Calculated properties

When Mg2Cd3O5 (Imm2) is calculated with GGA-PBEsol, the formation energy from the elements is -1.68 eV atom⁻¹.
We ran GGA-PBEsol on Ag3Au5 (I4/mmm, #139) and found that its formation energy from the elements is -0.06 eV atom⁻¹.
When PtRu2CoSi4 (Pm, #6) is calculated with SevenNet-0 (machine-learned potential), the formation energy from the elements is -0.65 eV atom⁻¹.
When NiTe (R-3m, #166) is calculated with rev-vdW-DF2, the formation energy from the elements is -0.16 eV atom⁻¹. Experiment gives NiTe (NiAs type, P63/mmc) a formation enthalpy of -8.52 kcal/mol (298 K).
We ran WC on BaSrFeBiO6 (F-43m) (remark: doubtful: it includes the strain energy of another functional's geometry) and found that its formation energy from the elements is -2.02 eV atom⁻¹.
We ran PET-MAD-S 1.6 (machine-learned potential) on TiHfCN (P4/mmm, #123) and found that its formation energy from the elements is -1.55 eV atom⁻¹.
We ran GGA-PBE on Bi2O2Se (I4/mmm) and found that its formation energy from the elements is -0.92 eV atom⁻¹. Experimentally, it has a formation enthalpy of -438 kJ/mol (give or take 0.035, at 298 K, from decomposition pressures).
When ordered Hf0.5Ti0.5S2 (P-4m2, #115) is calculated with r²SCAN, the formation energy from the elements is -1.33 eV atom⁻¹.
We ran r²SCAN on MoPtSi (F-43m) (remark: doubtful: it includes the strain energy of another functional's geometry) and found that its formation energy from the elements is 0.06 eV atom⁻¹.
When Ga2TeSe (R3m) is calculated with r2SCAN+rVV10 (remark: doubtful: it includes the strain energy of another functional's geometry), the formation energy from the elements is -0.51 eV atom⁻¹.
When SrCaTi2O6 (Cmmm, #65) is calculated with MACE-MPA-0+D3(BJ) (machine-learned potential), the formation energy from the elements is -3.37 eV atom⁻¹.
When KScTi2O6 (Amm2, #38) is calculated with GGA-PBE, the formation energy from the elements is -2.90 eV atom⁻¹.